Calculated properties

Crystal	Space group	Case	Functional	Remark	Electron affinity χ [eV]	experimental value
Ti2S3Se	Cm, no. 8	sheet, 1-layer slab	DFT (LDA)	-	6.02	-
Cd2SSe	P3m1, no. 156	(11-20) slab, d_slab = 4.2 Å	DFT-PBE	-	3.69	-
hexagonal Li3P	P63/mmc	(11-20) surface, 4.2 Å film	PBE+D3	-	2.35	-
Sn3GeO4	P21, no. 4	sheet, 1-layer slab	PBE0@PBE	doubtful	2.33	-
zinc silicon nitride (ZnSiN2)	P3m1, no. 156	(11-20) slab, d_slab = 7.6 Å	DFT (LDA)	-	4.12	-
tantalum iridium telluride (TaIrTe4)	-	Nb on the Ta site in a sheet, 25% Nb doping	LAK	-	4.41	-
diamond-cubic germanium	Fd-3m, no. 227	(111) slab, slab thickness 16.4 Å, H-passivated	DFT-r2SCAN	-	3.94	-
CuPt-ordered InGaP2	R3m	(11-20) surface, 8.1 Å film	HSE06@PBE	-	3.66	-
ferroelectric LiNbO3	R3c	(11-20) surface, 7.6 Å film	HSE06@PBE	-	3.64	LiNbO3 (R3c): electron affinity = 1.5 eV
In2GaAlSb4	P3m1	(11-20) surface, 4.5 Å film	DFT (LDA)	-	3.79	-
Zn3SSe2	Cmc21, no. 36	(100) slab, d_slab = 11.7 Å	revPBE	-	3.22	-
tetragonal silver gallium sulfide	-	(110) slab, d_slab = 8.2 Å	HSE06+D3(BJ)-ATM	-	3.97	-
GeSb2Te4	-	neutral Te-on-Ge antisite in a sheet, 28-atom cell	DFT-r2SCAN	doubtful	4.05	-
Sb2STe2	R3m, no. 160	sheet, 2-layer	PBEsol+D3(BJ)	doubtful	3.76	-
ZrSnS4	P2/m, no. 10	sheet, 2-layer	optB86b-vdW	-	6.50	-
nickel bromide (NiBr2)	-	sheet	DFT-HSE06	-	4.06	-
Zn2SSe	R3m, no. 160	(11-20) slab, d_slab = 3.9 Å	DFT (LDA)	-	2.99	-
In4Br3Cl	-	sheet	BLYP	doubtful	2.42	-
h-tungsten trioxide	P6/mmm, no. 191	(11-20) slab, d_slab = 8.7 Å	AM05	-	6.15	WO3 (P21/c): electron affinity = 6.4 eV
BaSnS2	P21/c, no. 14	(010) slab, d_slab = 5.9 Å	AM05	-	1.56	-
WSeTe	P-3m1, no. 164	sheet, 3-layer	PBE+D3(BJ)	doubtful	3.42	-
distrontium cuprate (Sr2CuO3)	Immm, no. 71	(010) slab, d_slab = 7.8 Å	DFT-PBE	-	2.84	-
In2GaSb2As	Cm, no. 8	(010) slab, d_slab = 9.0 Å	DFT-PBE	-	3.90	-
zirconia (ZrO2)	-	(001) film, with a thickness of about 8 Å	SCAN	-	3.07	-
2H-MoTe2	P63/mmc	sheet, 2 layers	optB88-vdW	-	4.01	MoTe2 (P63/mmc): electron affinity = 4.14 eV (film, 5.6 nm, UPS valence edge combined with the Tauc gap)
GeSc2Se2Te2	Imm2, no. 44	(010) slab, d_slab = 8.5 Å	DFT-PBEsol	-	4.24	-
SiGe	Ama2, no. 40	(010) slab, slab thickness 22.2 Å, H-passivated	DFT-PBEsol	-	3.93	-
SnGe3	P-3m1, no. 164	(10-10) slab, slab thickness 14.4 Å, H-passivated	PBE0+D3(BJ)-ATM	-	3.40	-
BaBiO2Br	I4mm, no. 107	(100) slab, d_slab = 6.1 Å	DFT-PBEsol	-	3.18	-
ZrSSe	-	sheet	DFT-PBEsol	doubtful	5.18	-
cadmium iodide (CdI2)	R-3m, no. 166	sheet, 1-layer slab	PBE+D3(BJ)	-	3.85	-
SnGeSiN4	P21/m	(010) surface, 7.8 Å film	DFT-PBEsol	-	5.45	-